Calculated properties

Crystal	Symmetry	Case	observed	Method	Remark	Result
Sn$_2$Te$_2$SeS	Pm	-	-	PET-OMat-S (machine-learned potential)	-	volume 32 Å^3/atom
GaMo$_4$GeC$_2$	P$\bar{6}$m2	-	-	DFT-r2SCAN	-	ρ$_{ab}$ (phonon-limited, 300 K) 29.00 μΩ cm; c-axis electron-phonon resistivity at room temperature 93.61 μΩ cm; total EPC strength λ 0.875; electronic mean free path at room temperature 2.896 nm
barium silicide (BaSi$_2$)	P6/mmm	-	BaSi2 (orthorhombic, Pnma): highest zone-centre phonon 486 cm⁻¹ (film, Raman microscopy)	DFT-r2SCAN	without LO-TO splitting	highest phonon wavenumber at q = 0 (without LO–TO splitting) 428 1/cm
carbon dioxide (CO$_2$)	Pnma	at 2 GPa	-	TASK	-	calculated band gap E$_g$ 9.0 eV
W$_2$Ti$_2$CN	I$\bar{4}$m2	-	-	DFT-r2SCAN	-	formation energy per atom -0.6 eV/atom
ZrHfGe$_2$	R$\bar{3}$m	-	-	PET-MAD-S 1.6 (machine-learned potential)	-	lowest q = 0 optical phonon frequency ν$_{opt}$ (minus sign if imaginary) 115.1 1/cm
OsSc$_2$Mg$_3$	P4/mmm	-	-	DFT-PBEsol	-	C$_{33}$ 56.37 GPa; C$_{44}$ 52.01 GPa; Poisson's ratio (Voigt–Reuss–Hill average) 0.248; speed of sound (longitudinal, polycrystalline) 4.762 km s⁻¹; shear sound speed (polycrystalline) 2.756 km s⁻¹; elastic Debye temperature θ$_D$ 331.9 K
Al$_2$Co$_2$Ti	I4/mmm	at 2 GPa	-	DFT-PBEsol	-	magnetization M 0.5 μ_B/atom
CuSrLiF$_6$	P312	-	-	WC	doubtful: it includes the strain energy of another functional's geometry	formation energy per atom -2.6 eV/atom
Ti2CSn	R-3m	-	-	DFT-PBEsol	-	volume 15 Å^3/atom
TaLaSr$_2$O$_6$	R$\bar{3}$	on the lattice of Ba2LaTaO6	-	B3LYP	-	calculated band gap E$_g$ 5.4 eV
SnCo$_2$Fe$_8$Si	I4/mmm	-	-	r2SCAN+rVV10	doubtful: it includes the strain energy of another functional's geometry	formation energy per atom 0.0 eV/atom
Ti$_2$Ba$_3$S$_6$	I4/mmm	+0.5% biaxial strain in the (001) plane	-	DFT-PBEsol	-	unit cell dimension a 4.743 Å; unit-cell edge length c 24.18 Å; crystal density 4.275 g/cm^3; nearest-neighbor distance averaged over all atoms 2.558 Å; shortest Ba nearest-neighbour distance 3.107 Å; maximum distance from Ba to its first-shell neighbors 3.800 Å
Rb$_6$Fr$_2$TeSe$_3$	Fmm2	-	-	DFT-r2SCAN	-	relative permittivity ε$_r$ (electronic contribution, averaged over directions) 3.265; mean long-wavelength refractive index 1.807
AuTlBr4	C2/m	-2.25% biaxial strain in the (010) plane, other dimensions held	-	DFT (LDA)	doubtful: differences from other cells or methods may come from unequal k-meshes, smearings or other settings	lowest q = 0 optical phonon frequency ν$_{opt}$ (minus sign if imaginary) 40.77 1/cm
Na$_4$Cs$_4$Po$_3$Te	I4mm	-	-	DFT-r2SCAN	-	electron effective mass 0.22 mₑ
IrMn$_5$	C2/m	-	-	vdW-DF-cx	not the ground state	magnetization M 0.2 μ_B/atom
Pb$_3$STe$_2$	P$\bar{3}$m1	-	-	LC-ωPBE	-	calculated min. direct gap 4.257 eV
WVS3Te	P3m1	-	-	rVV10	-	C$_{13}$ 14.55 GPa; C$_{33}$ 60.42 GPa; C$_{44}$ 11.15 GPa; maximum spin magnetic moment on a single atom 0.755 Bohr magnetons; Poisson's ratio (Voigt–Reuss–Hill average) 0.258
sodium nitrite (NaNO$_2$)	C2	-	NaNO2 (Imm2): formation enthalpy -358.7 kJ/mol (298 K)	RPA@r2SCAN	doubtful: it includes the strain energy of another functional's geometry	formation energy per atom -0.9 eV/atom
La$_2$KCsO$_4$	P$\bar{6}$m2	-	-	vdW-DF-cx	-	volume 20 Å^3/atom
Nb10CoRh	C2/m	+1.5% biaxial strain in the (100) plane	-	DFT-r2SCAN	without LO-TO splitting	highest phonon wavenumber at q = 0 (without LO–TO splitting) 246 1/cm
WTi	P4/nmm	-	-	DFT-PBEsol	-	compression modulus 187 GPa
B$_7$NAs$_6$	I$\bar{4}$m2	-	-	PET-OMat-S (machine-learned potential)	-	formation energy per atom 0.1 eV/atom